Calculated properties

Task: estimate the PET-OMat-S (machine-learned potential) result for cesium strontium bromide (Pnma, orthorhombic).
Answer: formation enthalpy -2.2 eV/atom

Task: estimate the SevenNet-l3i5 (machine-learned potential) result for IrNa$_{4}$O$_{4}$ (I4/m, tetragonal).
Answer: atomic volume 14 Å³/atom

Q: What does MACE-MPA-0 (machine-learned potential) give for the (010) facet of NbO$_{5}$V (Cm, monoclinic) (slab thickness = 5.6 Å)?
A: The E$_{surf}$ is 0.4 J m⁻².

Q: What does r2SCAN give for the (001) surface of Ir2Co3 (Immm) (12.9 Å film)?
A: The magnetic moment is 1.4 μB/atom.

Q: What does LDA give for Se at the I position (Se$_{\mathrm{I}}$) in AsHg$_{2}$I (R3m, rhombohedral) (1-in-7 replacement)?
A: The N(E) within ~0.4 eV of E$_{F}$ is 0.100 states/eV per atom.

Q: What does LDA give for a two-dimensional (2D) nanosheet of BrFN$_{2}$Ti$_{2}$ (remark: doubtful)?
A: The electron affinity (EA) is 6.3 eV.

Task: estimate the LDA result for a sheet of ZrSn3S8 (P2/m) (1 layer).
Answer: ionization energy 6.8 eV

Q: What does optB86b-vdW give for CoMn (Pm$\bar{3}$m, cubic)?
A: The N(E) within ~0.2 eV of E$_{F}$ is 0.929 states/eV per atom, the average electron speed at the Fermi level is 2.995 10⁵ m/s, the electron spin polarization in an energy window around E$_{F}$ is 79.33 % and the maximum site-projected spin moment is 2.716 μB.

Q: What does PBE give for the (001) facet of CrB-type strontium monosilicide (slab thickness = 10.1 Å)?
A: The mean NN distance is 2.836 Å, the vertical distance between the film's topmost and bottommost nuclei is 8.680 Å and the shortest interatomic distance is 2.398 Å.

Q: What does PBEsol give for the (001) surface of rock-salt NaCl (Fm-3m) (5.6 Å film)?
A: The calculated band-gap energy is 5.1 eV.
As measured, bulk NaCl (Fm-3m) has a band gap of 9.0 eV (approximate value).

Q: What does PBE give for a two-dimensional (2D) nanosheet of S$_{2}$SiTa$_{2}$ (R$\bar{3}$m, rhombohedral) (1-layer slab)?
A: The N(E) within ~0.2 eV of E$_{F}$ is 0.339 states/eV per atom.

Task: estimate the PBEsol result for chalcopyrite LiGaTe2 (I-42d).
Answer: ε$_{s}$ 10

Q: What does LDA give for the neutral In vacancy (V$_{\mathrm{In}}$) (site 2 of 5) in AlIn$_{5}$N$_{6}$ (P3m1, trigonal) (36 atoms/cell)?
A: The calculated occupied-unoccupied gap is 0.000 eV.

Q: What does PBEsol+D3 give for Cd at the Al position (Cd$_{\mathrm{Al}}$) (next to 4 As) in ordered AlP$_{0.5}$As$_{0.5}$ (R3m, rhombohedral) (1-in-16 replacement) (remark: doubtful: the moment doesn't fit the electron count, so bands are partly filled on this k-mesh)?
A: The total spin moment m$_{s}$ of the cell is 0.555 μB and the maximum site-projected spin moment is 0.060 μB.

Task: estimate the PBEsol result for the (001) facet of ordered Mg$_{0.5}$Zn$_{0.5}$O (I4$_{1}$/amd, tetragonal) (slab thickness = 8.6 Å).
Answer: calculated band-gap energy 1.3 eV
In the lab, Mg0.5Zn0.5O (alloy, P63mc) shows a band gap of 4.5 eV (film).

Q: What does PBE give for a (111) film of RuGe2 (about 14 Å thick, with Ir for the outermost Ge)?
A: The N(E) within ~0.2 eV of E$_{F}$ is 0.888 states/eV per atom.

Task: estimate the r2SCAN result for the (010) facet of Mo$_{2}$S$_{4}$Ti (C2/m, monoclinic) (slab thickness = 6.3 Å).
Answer: E$_{surf}$ 1.0 J m⁻²

Q: What does PBE give for the (001) facet of rock salt lead(II) sulfide (slab thickness = 9.0 Å)?
A: The ionization energy is 4.5 eV.
As measured, PbS (Fm-3m) has an ionisation energy of 5 eV (photoemission threshold).

Q: What does PBEsol give for Se at the Cl position (Se$_{\mathrm{Cl}}$) (site 3 of 3) in AgCl$_{5}$Na$_{4}$ (C2/m, monoclinic) (1-in-15 replacement)?
A: The total spin moment m$_{s}$ of the cell is 1 μB and the maximum site-projected spin moment is 0.348 μB.

Q: What does PBE give for Cu at the Zn position (Cu$_{\mathrm{Zn}}$) in CdMg$_{2}$O$_{4}$Zn (P4mm, tetragonal) (1-in-4 replacement)?
A: The total spin moment m$_{s}$ of the cell is 1 μB and the maximum site-projected spin moment is 0.530 μB.

Q: What does PBE+D3(BJ) give for the (11-20) surface of KO3Br (R3m) (6.0 Å film) (remark: doubtful: it includes the strain energy of another functional's geometry)?
A: The E$_{surf}$ is 0.3 J m⁻².

Task: estimate the PBEsol result for vacancy-ordered double perovskite cesium hexaiodoplatinate.
Answer: atomic volume 40 Å³/atom
Experimentally, it has a volume of 38.59 Å³/atom (diffraction).

Task: estimate the PET-MAD-S 1.6 (machine-learned potential) result for CsKSe$_{3}$ (Cmc2$_{1}$, orthorhombic).
Answer: bulk elastic modulus 15 GPa

Q: What does PBEsol give for the (11$\bar{2}$0) facet of AlGaInN$_{3}$ (P3m1, trigonal) (slab thickness = 6.5 Å)?
A: The mean NN distance is 1.894 Å, the vertical distance between the film's topmost and bottommost nuclei is 5.389 Å and the shortest interatomic distance is 1.808 Å.